Experimentally, unstrained MgSiO3 (enstatite, Pbca) has a band gap of 8.8 eV (300 K, normal-incidence specular reflectance). When MgSiO3 post-perovskite [Cmcm] (+2% uniaxial strain along [010]) is calculated with r2SCAN+D4, the calculated direct band gap is 5.910 eV.
We ran DSH on CsLiCdSe2 (cesium lithium cadmium selenide) [I-4m2] and found that its calculated direct band gap is 3.267 eV.
We ran HSE06 on BeCdSe2 (beryllium cadmium selenide) [P-4m2] and found that its calculated direct band gap is 2.501 eV.
We ran HSE06 on InGa6P7 (indium gallium phosphide) [Imm2] (+2.4% biaxial strain in the (001) plane) and found that its calculated direct band gap is 2.092 eV.
When ordered Ga0.4Al0.6As [I-4m2] is calculated with DD-PBE0+SOC, the calculated direct band gap is 1.782 eV.
When GaIn3S4Te2 [Cm] is calculated with HISS, the calculated direct band gap is 0.831 eV.
When CaZn2PBr3 [Pm] is calculated with HSE06, the calculated direct band gap is 2.762 eV.
When CdHgZn2Te4 (cadmium mercury zinc telluride) [Cm] (+2% uniaxial strain along [100]) is calculated with HSE06, the calculated direct band gap is 1.161 eV, the energy relative to the unstrained structure is 2.446 meV per atom and the axial stress under uniaxial loading (tensile positive) is 1.227 GPa.
When In2AlN3 [P3m1] (-1% uniaxial strain along [0001]) is calculated with AM05, the calculated direct band gap is 0.427 eV.
Experimentally, BP (F-43m) has a smallest direct gap of 4.25 eV (film, photo- and electroreflectance). When c-BP (+1.5% shear strain between [110] and [001]) is calculated with r2SCANh, the calculated direct band gap is 4.043 eV, the energy relative to the unstrained structure is 1.665 meV per atom and the shear stress component is 3.053 GPa.
We ran r2SCAN+SOC on CaSn2Te3 (calcium tin telluride) [P-3m1] and found that its calculated direct band gap is 0.580 eV.
When HfGe2TiO8 [Cmmm] is calculated with v2-sregTM, the calculated direct band gap is 1.653 eV.
When HgMgSb4Si2 [I-4] is calculated with HSE12s, the calculated direct band gap is 0.892 eV.
We ran LDA on ordered Ga0.2Al0.8P [I-4m2] (on the lattice of GaAl4As5) and found that its calculated direct band gap is 1.612 eV.
We ran r²SCAN on Ga3PSb2 [I-4m2] (at 1 GPa) and found that its calculated direct band gap is 0.505 eV.
We ran DD-r2SCANH on Hg2S3SeZn2 [P1] (on the lattice of Zn2Cd2SeS3) and found that its calculated direct band gap is 1.473 eV.
When RbScO2 (rubidium scandium oxide) [P6_3/mmc] (at 1.5 GPa) is calculated with TPSSh, the calculated direct band gap is 5.016 eV.
When Al3NP2 [P3m1] is calculated with r²SCAN, the calculated direct band gap is 0.590 eV.
When Li2Rb2SSe [P4mm] is calculated with CAM-B3LYP, the calculated direct band gap is 6.325 eV.
Experiment gives MgO (rock salt, Fm-3m) a band gap of 7.83 eV. When MgO [R3m] is calculated with HSE06, the calculated direct band gap is 5.207 eV.
When HfZrTiSe6 (hafnium zirconium titanium selenide) [P312] (at 0.5 GPa) is calculated with vdW-DF-cx (remark: doubtful: the gap is so narrow that the bands may be crossed or inverted), the calculated direct band gap is 0.631 eV.
We ran r²SCAN on IrInS (iridium indium sulfide) [Pmn2_1] and found that its calculated direct band gap is 0.891 eV.
We ran r²SCAN on AgAs2Ga3Te2 [P-4m2] and found that its calculated direct band gap is 0.244 eV.
Experimentally, InP (F-43m) has a band gap of 1.42 eV. We ran vdW-DF-cx on InP (indium phosphide) and found that its calculated direct band gap is 0.533 eV.